formula; symmetry; case; functional; remark; result; experiment
BaLa2Cu; P4mm; -; DFT-HSE06; -; "density of states N(E) averaged over approximately EF ± 0.2 eV 1.224 states/eV per atom; Fermi-surface average of vF 2.676 10⁵ m/s; VRH shear modulus G 11.64 GPa; polycrystalline Young's modulus (Hill) 29.70 GPa; elastic tensor component C11 43.28 GPa; elastic tensor component C12 9.91 GPa"; -
Au2P2Se3O; #8; -; r2SCAN+D3(BJ); -; minimum optical phonon frequency ω_min at the Γ point (imaginary modes negative) 56.74 cm⁻¹; -
PtMo2S3Se3; #156; -; DFT (LDA); -; density of states N(E) averaged over approximately EF ± 0.2 eV 0.280 states/eV per atom; -
BiInS3; #36; -; PBEsol+D3(BJ); -; ΔEf -0.55 eV/atom; -
Mg2HgZn5Se8; P3m1; -; PET-OMat-S+D3(BJ) (machine-learned potential); without LO-TO splitting; highest phonon wavenumber at q = 0 (without LO–TO splitting) 328 cm⁻¹; -
Zr4Ta4Ag3Au; #107; -; DFT-PBEsol; -; bulk modulus B 150 GPa; -
D019 WCo3; #194; -1% uniaxial strain parallel to [0001]; DFT-r2SCAN; -; minimum optical phonon frequency ω_min at the Γ point (imaginary modes negative) 95.49 cm⁻¹; -
VIr; C2/m; -; vdW-DF3-opt2; -; calculated bandgap 0.00 eV; -
lutetium orthoniobate; #50; -; DFT-r2SCAN; -; calculated Eg (direct) 4.010 eV; -
chalcopyrite ZnGeSb2; -; +3% biaxial strain in (001), no Poisson relaxation; DFT (LDA); -; "energy difference ΔE with respect to the unstrained lattice 17.84 meV/atom; average of the two in-plane principal stresses (tension taken as positive) 3.278 GPa"; -
ZnAlNO; #26; -; DD-RSH-CAM; -; calculated Eg (direct) 5.000 eV; -
ZnGeP2; Pna21; -; DFT-PBEsol; -; average volume per atom 19.7 Å³ per atom; ZnGeP2 (I-42d): volume 20.05 Å³/atom (diffraction)
stannite Cu2ZnGeS4; I-42m; -; DFT-HSE06; -; calculated bandgap 1.70 eV; band gap 2.25 eV (stannite, 300 K, direct)
Sc3RuAg2; #123; uniaxial [001] strain of +2%, laterally clamped; rev-vdW-DF2; -; "density of states N(E) averaged over approximately EF ± 0.2 eV 0.742 states/eV per atom; energy difference ΔE with respect to the unstrained lattice 2.727 meV/atom; uniaxial tensile stress (negative in compression) 2.335 GPa"; -
Al6PAs3Sb2; #156; -; DFT-r2SCAN; -; "theoretical density 3.728 g/cm³; mean nearest-neighbour distance 2.477 angstrom; lattice constant a 4.094 angstrom; unit-cell parameter c 20.29 angstrom; average of the 4 shortest interatomic distances from the Al site 2.519 angstrom"; -
ordered WSe1.5Te0.5; #156; -1.5% biaxial strain parallel to (0001); optB88-vdW; -; "energy difference ΔE with respect to the unstrained lattice 6.524 meV/atom; average of the two in-plane principal stresses (tension taken as positive) -3.125 GPa"; -
vanadium(V) sulfide; #11; -; HSE06+D3(BJ); -; calculated Eg (direct) 0.505 eV; -
chalcostibite copper antimony disulphide; -; -0.5% uniaxial strain parallel to [001]; DD-RSH-CAM; -; calculated bandgap 1.70 eV; unstrained CuSbS2 (Pnma): band gap 1.5 eV
TaPt2Ag; #139; using the HfPt2Ag cell parameters; PET-OMat-S (machine-learned potential); -; minimum optical phonon frequency ω_min at the Γ point (imaginary modes negative) 95.98 cm⁻¹; -
plumbous chloride; #11; +0.5% biaxial strain parallel to (100); vdW-DF2; -; minimum optical phonon frequency ω_min at the Γ point (imaginary modes negative) 38.37 cm⁻¹; -
sodium tellurate(IV); #150; -; TASK; -; direction-averaged hole mass mh (harmonic mean) 4.853 m0; -
CrSn4; Im-3m; -; DFT-PBEsol; -; "density of states N(E) averaged over approximately EF ± 0.2 eV 0.628 states/eV per atom; spin polarization P close to the Fermi level 34.51 %; VRH shear modulus G 35.00 GPa; polycrystalline Young's modulus (Hill) 87.99 GPa; elastic tensor component C11 110.4 GPa; elastic tensor component C12 35.35 GPa"; -
ordered Hf0.5Zr1.5Pt; #99; -; HISS; -; average volume per atom 19.7 Å³ per atom; -
Si5C; #187; -3% uniaxial strain parallel to [1-100]; MEAM (force field); -; average volume per atom 16.4 Å³ per atom; -
Mg3Y6Cu2Ni; #65; -; r2SCAN+rVV10; -; average volume per atom 23.9 Å³ per atom; -
bcc columbium; -; -; PET-MAD-S 1.6 (machine-learned potential); -; average volume per atom 18.2 Å³ per atom; volume 17.98 Å³/atom (diffraction)
Sr2MgS3; P-3m1; -; DFT-r2SCAN; -; "theoretical density 3.407 g/cm³; mean nearest-neighbour distance 2.849 angstrom; lattice constant a 4.077 angstrom; unit-cell parameter c 10.01 angstrom; average of the 6 shortest interatomic distances from the Sr site 2.970 angstrom"; -
YSc5AlN7; #160; -2% uniaxial strain parallel to [1-100]; DFT-r2SCAN; -; mean transverse strain ε_trans 0.447 %; -
VTaSi; P4/nmm; on the lattice of HfTaSi; SCAN; -; density of states N(E) averaged over approximately EF ± 0.2 eV 0.836 states/eV per atom; -
NaLiSe; P4/nmm; -; DFT (LDA); without LO-TO splitting; highest phonon wavenumber at q = 0 (without LO–TO splitting) 419 cm⁻¹; -
Mg2PbSiAs4; #82; -; DFT-HSE06; -; ΔEf -0.32 eV/atom; -
Hg2ZnSe3; Imm2; -; CAM-B3LYP; -; calculated bandgap 2.77 eV; -